Simulation summary

Calculations on AlBi2FeO6 (space group R3) with r²SCAN yield a net magnetic moment μ of 0.50 μB/atom.
With MACE-MPA-0 (machine-learned potential), we obtain for Eu2SeTe (space group P4/mmm) a minimum optical phonon frequency ω_min at the Γ point (imaginary modes negative) of 44.31 cm^-1.
Calculations on HgS2Te2Zn3 (space group P3m1) with PET-MAD-S 1.6 (machine-learned potential) yield an elastic stiffness constant C44 of 19.50 GPa.
Calculations on lonsdaleite-type tin with r²SCAN yield a mean atomic volume of 35.4 Å³/atom. When Sn (I41/amd) is measured, the volume is 27.06 Å³/atom (298 K, diffraction).